Calculated properties

La₂SrBaI₁₀ in C2 by r2SCAN => density 5.197 g/cm³, mean distance to the nearest neighbour 3.334 Å, lattice constant a 6.441 Å, lattice constant b 22.16 Å, lattice constant c 7.958 Å, β of the conventional cell 94.49 °
HfTiSn2C4 in P3m1 by r2SCAN => density 6.925 g/cm³, mean distance to the nearest neighbour 2.123 Å, lattice constant a 3.521 Å, lattice constant c 11.43 Å, mean distance from the Sn site to its 4 nearest neighbours 2.182 Å
ScFeO3 in R-3c by r2SCAN => density 4.615 g/cm³, mean distance to the nearest neighbour 2.000 Å, lattice constant a 5.338 Å, lattice constant c 13.02 Å, mean distance from the Sc site to its 12 nearest neighbours 2.686 Å
MgS₂ in Pa-3, +1% biaxial strain in the (001) plane by r2SCAN => density 2.557 g/cm³, mean distance to the nearest neighbour 2.252 Å, shortest distance from Mg to its first shell of neighbours 2.581 Å, longest distance from Mg to its first shell of neighbours 2.614 Å, strain normal to the (001) plane -0.590 %
SnHf₂S₄TeSe in Cm by r2SCAN+D3(BJ) => density 5.851 g/cm³, mean distance to the nearest neighbour 2.573 Å, lattice constant a 14.19 Å, lattice constant b 3.661 Å, lattice constant c 9.267 Å, β of the conventional cell 107.1 °
Zn₂CdSn₃O₆ in P3m1 by PBEsol => density 6.182 g/cm³, lattice constant a 3.320 Å
chalcopyrite silver gallium selenide by r2SCAN => density 5.600 g/cm³, mean distance to the nearest neighbour 2.480 Å, lattice constant a 6.015 Å, lattice constant c 11.00 Å, mean distance from the Ag site to its 4 nearest neighbours 2.652 Å [experiment: density 5.84 g/cm³ (chalcopyrite, X-ray), a = 5.985, c = 10.9 Å (chalcopyrite, 298 K)]
AuPbSnBr₇ in P1 by r2SCAN => density 5.474 g/cm³, mean distance to the nearest neighbour 2.674 Å, lattice constant a 4.415 Å, lattice constant b 6.960 Å, lattice constant c 11.58 Å, mean distance from the Br site to its first shell of neighbours 2.999 Å
Ag in Fm-3m, +1.5% biaxial strain in the (110) plane by r2SCAN => density 10.20 g/cm³, mean distance to the nearest neighbour 2.863 Å, shortest distance from Ag to its first shell of neighbours 2.863 Å, longest distance from Ag to its first shell of neighbours 2.946 Å, strain normal to the (110) plane -1.371 % [experiment: unstrained Ag (cubic, Fm-3m): density 10.49 g/cm³]
Hg₂Ag₂LaMg in P-3m1 by r2SCAN => density 9.296 g/cm³, mean distance to the nearest neighbour 2.920 Å, lattice constant a 4.785 Å, lattice constant c 7.028 Å, mean distance from the Hg site to its 10 nearest neighbours 3.099 Å
K2CN2 in C2/m by HSE06 => density 2.142 g/cm³, mean distance to the nearest neighbour 1.855 Å, lattice constant a 5.795 Å, lattice constant b 5.735 Å, lattice constant c 5.843 Å, β of the conventional cell 109.3 ° [experiment: a = 5.788, b = 5.703, c = 5.786 Å (powder X-ray diffraction, on the paper's own axes)]
BiMn₃I₃ in Pm by PBEsol (remark: not the ground state) => density 5.169 g/cm³, mean distance to the nearest neighbour 2.706 Å, lattice constant a 7.389 Å, lattice constant b 4.121 Å, lattice constant c 7.961 Å, β of the conventional cell 90.84 °
Mo₃Nb₂ in I4/mmm by r2SCAN => density 9.547 g/cm³, mean distance to the nearest neighbour 2.749 Å, lattice constant a 3.200 Å, lattice constant c 16.09 Å, mean distance from the Nb site to its 8 nearest neighbours 2.792 Å
InAg₂Au₂ in C2/m by r2SCAN => density 13.26 g/cm³, mean distance to the nearest neighbour 2.900 Å, lattice constant a 9.149 Å, lattice constant b 4.160 Å, lattice constant c 6.500 Å, β of the conventional cell 132.8 °
CrMn2Ga in Fm-3m, -1.2% biaxial strain in the (001) plane by r2SCAN (remark: doubtful: the run may have ended in a false, metastable or unconverged electronic or spin state) => density 6.193 g/cm³, mean distance to the nearest neighbour 2.729 Å, shortest distance from Ga to its first shell of neighbours 2.729 Å, longest distance from Ga to its first shell of neighbours 2.729 Å, strain normal to the (001) plane 7.650 %
VSSe in P63mc by r2SCAN+D3(BJ) => density 4.712 g/cm³, mean distance to the nearest neighbour 2.395 Å, lattice constant a 3.321 Å, lattice constant c 11.95 Å, mean distance from the V site to its 6 nearest neighbours 2.421 Å
HgCd₅Se₆ in P3m1 by r2SCAN => density 5.902 g/cm³, mean distance to the nearest neighbour 2.658 Å, lattice constant a 4.346 Å, lattice constant c 21.26 Å, mean distance from the Se site to its 4 nearest neighbours 2.660 Å
NaScCdH6 in P-6 by HSE06 => density 3.423 g/cm³, mean distance to the nearest neighbour 1.983 Å, lattice constant a 5.675 Å, lattice constant c 3.242 Å, mean distance from the H site to its first shell of neighbours 2.369 Å
AlZn₂AgS₄ in I-42m by r2SCAN => density 4.012 g/cm³, mean distance to the nearest neighbour 2.314 Å, lattice constant a 5.538 Å, lattice constant c 10.63 Å, mean distance from the Ag site to its 4 nearest neighbours 2.525 Å
LiFe2Si in Fm-3m by PBEsol => density 5.921 g/cm³, mean distance to the nearest neighbour 2.373 Å, lattice constant a 5.480 Å, mean distance from the Fe site to its 8 nearest neighbours 2.373 Å
CsKNa2Te2 in P4mm by HSE06 => density 3.425 g/cm³, mean distance to the nearest neighbour 3.360 Å, lattice constant a 5.203 Å, lattice constant c 8.472 Å, mean distance from the Te site to its 4 nearest neighbours 3.153 Å
ZnSnS₂ in C2 by PBEsol => density 4.663 g/cm³, mean distance to the nearest neighbour 2.422 Å, lattice constant a 6.028 Å, lattice constant b 4.828 Å, lattice constant c 6.287 Å, β of the conventional cell 104.9 °
Na2Hf3ZrN6 in Cm by r2SCAN => density 8.263 g/cm³, mean distance to the nearest neighbour 2.225 Å, lattice constant a 17.57 Å, lattice constant b 3.248 Å, lattice constant c 5.626 Å, β of the conventional cell 108.7 °
Ag₂Li₂SeTe in P-6m2 by r2SCAN => density 5.685 g/cm³, mean distance to the nearest neighbour 2.820 Å, lattice constant a 4.613 Å, lattice constant c 6.914 Å, mean distance from the Li site to its 12 nearest neighbours 3.176 Å